At the DFT (PBEsol) level, the (10-10) surface of MoN (P63/mmc) (7.4 Å film) shows a near-Fermi-level density of states (DOS, window half-width ≈ 0.2 eV) of 0.607 states/eV per atom.

At the vdW-DF-C09 level, MgZnO2 (No. 31) shows a computed largest spacing between adjacent energy levels near the Fermi level of 1.854 eV and a computed gap between the highest occupied and lowest unoccupied levels of 1.854 eV. Experimentally, Mg0.5Zn0.5O (alloy) has a band gap of 4.5 eV (film, metastable solid solution).

According to DFT (PBEsol), a neutral Ag vacancy in ReAg2Cl6 (R-3) (36-atom cell) has a total magnetic moment per cell of 11 μ_B and a largest on-site spin moment of 2.210 μ_B.

At the SevenNet-l3i5 (machine-learned potential) level, InGaAl2O6 (No. 8) (remark: doubtful: the cell and its end members may not have kept one structure) shows an energy of mixing ΔE_mix (reference states: GaAlO3 and InAlO3, both in space group P1) of -26.70 meV atom⁻¹.

At the rev-vdW-DF2 level, a neutral Se vacancy in Mo2SeTe3 (P3m1) (24-atom cell) shows a mean radial displacement of the defect's first coordination shell (positive outward) of -0.027 angstrom and a maximum atomic displacement in the host lattice of 0.036 angstrom.

According to SevenNet-l3i5 (machine-learned potential), Ce4IrRuFe2Si4 (I-42m) has a Hill-averaged shear modulus GH of 31.71 GPa, a Young's modulus E in the Hill approximation of 84.07 GPa, a maximum phonon frequency at Γ (simulation cell) of 379.1 cm-1 and an energy of mixing ΔE_mix (reference states: Ce2RuFeSi2 and Ce2IrFeSi2, both in space group P-4m2) of 0.012 meV atom⁻¹.

According to DFT (PBEsol), a (100) film of InGaO3 (roughly 13 angstroms thick, using the ordered phase's crystallographic axes, outermost indium atoms replaced by gadolinium) has a net magnetic moment μ of 0.7 μ_B/atom.

At the DFT (r2SCAN) level, ScInAl2O6 (No. 8) (remark: doubtful: it includes the strain energy of another functional's geometry) shows a formation energy from the elements of -2.9 eV/atom.

At the PBE+D3(BJ) level, a sheet of HfSnSe4 (No. 12) (1 layer thick) shows a near-Fermi-level density of states (DOS, window half-width ≈ 0.2 eV) of 0.203 states/eV per atom.

According to SevenNet-0+D3(BJ) (machine-learned potential), Sn3N4 (P31c) has a formation energy from the elements of 0.2 eV/atom.

At the DFT (PBEsol) level, In2GaTe2Se (P3m1) shows a lattice parameter a of 4.219 angstrom, a lattice constant c of 10.19 angstrom, a theoretical density of 6.700 g/cm^3, an avg. NN distance rNN of 2.935 angstrom and a smallest interatomic separation of 2.854 angstrom.

At the DFT (PBEsol) level, the (001) surface of rock-salt InN (Fm-3m) (7.0 Å film) shows an E_surf of 0.9 J m-2.

At the DFT (PBEsol) level, metallic silver shows a mean atomic volume of 17 Å^3/atom. When Ag (Fm-3m) is measured, the volume is 17.05 Å³/atom (293 K, diffraction).

At the PBEsol+D3 level, the (100) face of barium disulfide (No. 65) (t_film = 10.8 Å) (remark: doubtful: it includes the strain energy of another functional's geometry) shows an E_surf of 1.0 J m-2.

According to DFT (PBE), the (001) surface of rock-salt ZrN (Fm-3m) (20.5 Å film) (remark: doubtful: it includes the strain energy of another functional's geometry) has an E_surf of 1.3 J m-2.

At the MACE-MPA-0 (machine-learned potential) level, TiNb2CN2 (No. 164) shows a mean atomic volume of 11 Å^3/atom.